the orthorhombic CoFe(0 1 0) surface (space group Imma, #74) (d_slab = 4.0 Å) was studied in GGA-PBEsol, where its net moment equals 2.27 μB/atom. CaMn2Ge2 (space group I4/mmm) was studied in GGA-PBEsol, where its net moment equals 0.82 μB/atom. the tetragonal CoAgCu(1 1 0) surface (space group I4mm, #107) (d_slab = 5.5 Å) was studied in DFT-LDA, where its net moment equals 0.53 μB/atom. orthorhombic LaCo2Ni2Zn (space group Ama2, #40) was studied in GGA-PBE, where its net moment equals 0.40 μB/atom. A slab cut parallel to the (110) plane of MnCoPtNi (~8 Å thick, indexed on the ordered crystal's axes) was studied in GGA-PBE, where its net moment equals 1.60 μB/atom. the O3-potassium chromium disulfide(11-20) surface (d_slab = 3.6 Å) was studied in DFT-LDA, where its net moment equals 0.75 μB/atom. bcc iron was studied in GGA-PBEsol, where its net moment equals 2.11 μB/atom. As measured, it has a saturation moment per atom of 2.221 μB. A two-dimensional structure of CrNbSe2S2 was studied in GGA-PBEsol, where its net moment equals 0.39 μB/atom. the hexagonal MnCo(11-20) surface (space group P-6m2, #187) (d_slab = 7.3 Å) was studied in r²SCAN, where its net moment equals 2.59 μB/atom. Within r²SCAN, a slab cut parallel to the (010) plane of Fe2Co (roughly 8 Å in thickness, a {110} face of the cubic parent, outermost iron substituted with ruthenium) is found to have a net moment of 1.83 μB/atom. Within GGA-PBEsol, the rhombohedral NiFe(10-10) surface (space group R-3m, #166) (d_slab = 5.0 Å) is found to have a net moment of 1.74 μB/atom. Within r2SCAN+rVV10, a slab cut parallel to the (010) plane of FeTe2 (iron ditelluride) (approximately 9 Å thick, with S on the outermost Te sites) (remark: doubtful) is found to have a net moment of 0.45 μB/atom. The (001) surface of Co2Cu (space group P2/m) (6.1 Å film) was studied in rev-vdW-DF2, where its net moment equals 1.13 μB/atom. Within LAK, a two-dimensional structure of rhombohedral ScFeCl6 (space group R3, #146) (1 monolayer) is found to have a net moment of 0.62 μB/atom. Within GGA-PBE, a two-dimensional structure of trigonal VSe2 (vanadium diselenide) (space group P-3m1, #164) (1 monolayer) (remark: doubtful) is found to have a net moment of 0.16 μB/atom. Within GGA-PBE, tetragonal EuAl4 (space group I4/mmm, #139) is found to have a net moment of 1.39 μB/atom. Measurements on it find a saturation moment per atom of 1.36 μB (tetragonal BaAl4-type, single crystal, in a saturating field, 2 K, magnetisation versus field).